formula  space group  system  method  remark  result  expt.
LaNbO4  Pmc21  -  r²SCAN  doubtful: it includes the strain energy of another functional's geometry  formation energy per atom -3.29 eV atom⁻¹  -
orthorhombic Si2CN4  Aea2, No. 41  -  PBEsol  -  cell volume per atom 13.4 Å^3/atom  -
tetragonal ordered SrTi0.5Zr0.5O3  P4/mmm, No. 123  -  LDA  -  theoretical minimum direct band gap 2.396 eV  -
ScNbO4  P-4m2  -  PBE  doubtful: it includes the strain energy of another functional's geometry  formation energy per atom -2.91 eV atom⁻¹  -
zinc-blende ZnSe  -  (001)-plane biaxial strain: -1.5%  r²SCAN  -  cell volume per atom 22.3 Å^3/atom  unstrained ZnSe (F-43m): volume = 22.76 Å³/atom (diffraction)
antiperovskite Sr3SnO  Pm-3m  -3% uniaxial strain along [110], other dimensions held  PBE  -  average nearest-neighbor distance ⟨dNN⟩ 2.759 Å; shortest Sr nearest-neighbour distance 2.551 Å; maximum first-shell bond length around strontium 2.590 Å  -
monoclinic NaMnW2O8  P2/c, No. 13  -  PBE+U  -  formation energy per atom -2.18 eV atom⁻¹  -
KBiHf2O6  Amm2  -  r²SCAN  -  theoretical electronic band gap 4.10 eV  -
tetragonal Co4Hf4Si7  I4/mmm, No. 139  (001)-plane biaxial strain: +3%  SevenNet-0 (machine-learned potential)  -  cell volume per atom 14.4 Å^3/atom  -
tetragonal YTiGe  P4/nmm, No. 129  -  PBE  -  cell volume per atom 21.3 Å^3/atom  volume = 20.85 Å³/atom (diffraction)
Ga4As3P  P-43m  -  PBEsol  -  lowest q = 0 optical phonon frequency ν_opt (minus sign if imaginary) 73.45 cm^-1  -
tetragonal Sr2CrVO6  P4/mmm, No. 123  -  PET-OMat-S (machine-learned potential)  not the ground state  lowest q = 0 optical phonon frequency ν_opt (minus sign if imaginary) -214.1 cm^-1  -
orthorhombic Ca3AsSb  Pmm2, No. 25  (001)-plane biaxial strain: -1%  LAK  -  electron effective mass 0.80 m_e  -
rhombohedral TaTe2  R-3m, No. 166  +3% uniaxial deformation along [11-20]  LDA  -  density of states N(E) averaged over approximately EF ± 0.2 eV 0.651 states/eV per atom; mean Fermi velocity ⟨vF⟩ 4.798 10⁵ m/s; E_strained − E_unstrained 7.447 meV per atom; uniaxial stress (tension positive) 2.988 GPa  -
Sr2HfZrO6  P4/mbm  -  PBE  -  theoretical electronic band gap 3.81 eV  -
orthorhombic TaRuAlCo  Pmmm, No. 47  -  PET-OMat-S (machine-learned potential)  -  polycrystalline shear modulus in the Voigt-Reuss-Hill approximation 84.44 GPa; aggregate Young's modulus Y (VRH) 223.0 GPa; Hill-averaged Poisson ratio 0.321; longitudinal wave velocity of the polycrystalline aggregate 5.429 km s⁻¹; polycrystalline shear wave velocity 2.790 km s⁻¹; ΘD (elastic) 385.2 K  -